We ran PBE+U on CoCs₂SiO₄ (#36) and found that its maximum site-projected spin moment is 2.660 Bohr magnetons.

We ran r²SCAN on CoAgCaF₆ (#163) and found that its maximum site-projected spin moment is 3.150 Bohr magnetons.

We ran PBE+U on NiCrMnO₄ (#63) and found that its maximum site-projected spin moment is 4.580 Bohr magnetons.

We ran GGA-PBE on MnCdSeTe (#119) (remark: not the ground state) and found that its maximum site-projected spin moment is 4.289 Bohr magnetons.

We ran GGA-PBEsol on NiAgEuP₂ (#119) and found that its maximum site-projected spin moment is 6.465 Bohr magnetons.

We ran PBE+U on AlFeLiF₆ (#150) and found that its maximum site-projected spin moment is 3.800 Bohr magnetons.

We ran PW91 on layered perovskite distrontium ruthenate (ε_biax = +3% in the (100) plane) (remark: doubtful) and found that its maximum site-projected spin moment is 0.001 Bohr magnetons.

We ran r²SCAN on Ta₄Fe₂K₂O₁₃ (#12) and found that its maximum site-projected spin moment is 3.640 Bohr magnetons.

We ran r²SCAN on a sheet of LaGdBr₆ (at the lattice parameters of GdYBr₆) and found that its maximum site-projected spin moment is 6.765 Bohr magnetons.

We ran GGA-PBE on Mn₂Ta (#194) (remark: doubtful) and found that its maximum site-projected spin moment is 0.002 Bohr magnetons.

When Al₂TiLaO₆ (#121) (at 1.5 GPa) is calculated with GGA-PBEsol, the maximum site-projected spin moment is 1.031 Bohr magnetons.

When unstrained NaMnO2 (P-1) is measured, the ordered moment is 2.92 μB (for Mn, neutron powder diffraction). When sodium manganese dioxide (#2) (ε_biax = -3% in the (001) plane) is calculated with r2SCAN+rVV10, the maximum site-projected spin moment is 3.604 Bohr magnetons.

When MnZnO₂ (#12) is calculated with LDA+U, the maximum site-projected spin moment is 4.463 Bohr magnetons.

When gadolinia (#191) is calculated with r2SCAN+rVV10, the maximum site-projected spin moment is 6.759 Bohr magnetons.

When Na3Li2CoF8 (R-3m) is calculated with PBE+U, the maximum site-projected spin moment is 3.250 Bohr magnetons.

When FeMnB₈ (#10) is calculated with rev-vdW-DF2, the maximum site-projected spin moment is 0.524 Bohr magnetons.

When Co5MnO12 (C2/m) is calculated with PBE+D3(BJ) (remark: doubtful), the maximum site-projected spin moment is 2.367 Bohr magnetons.

We ran r²SCAN on FeNaK₃Cl₆ (#166) and found that its maximum site-projected spin moment is 3.601 Bohr magnetons.

We ran rVV10 on VCl3 (R-3) (+1.5% biaxial strain in the (0001) plane, other dimensions held) (remark: not the ground state) and found that its maximum site-projected spin moment is 1.667 Bohr magnetons, its E_strained − E_unstrained is 2.055 meV/atom and its mean in-plane stress σ_∥ (positive = tensile) is 0.930 GPa.

When MnCs₂Te₂ (#72) (-1.5% [010] uniaxial strain) is calculated with HSE, the maximum site-projected spin moment is 4.487 Bohr magnetons.

We ran HSEsol on CeH₃O₃ (#176) and found that its maximum site-projected spin moment is 0.979 Bohr magnetons.

Measurements on unstrained La2NiO4 (phase not stated) find an ordered moment of 1.68 μB (for Ni, neutron diffraction). We ran GGA-PBEsol on La2NiO4 (Fmmm) (+2.4% biaxial strain in the (110) plane) and found that its maximum site-projected spin moment is 1.137 Bohr magnetons, its E_strained − E_unstrained is 10.02 meV/atom and its mean in-plane stress σ_∥ (positive = tensile) is 5.190 GPa.

We ran PBE+U on Ti₂Mn₂O₇ (#12) and found that its maximum site-projected spin moment is 3.850 Bohr magnetons.

We ran DFT-LDA on Pb2TiTaO6 (P4/mmm) (+1.6% uniaxial strain along [110]) (remark: doubtful) and found that its maximum site-projected spin moment is 0.000 Bohr magnetons.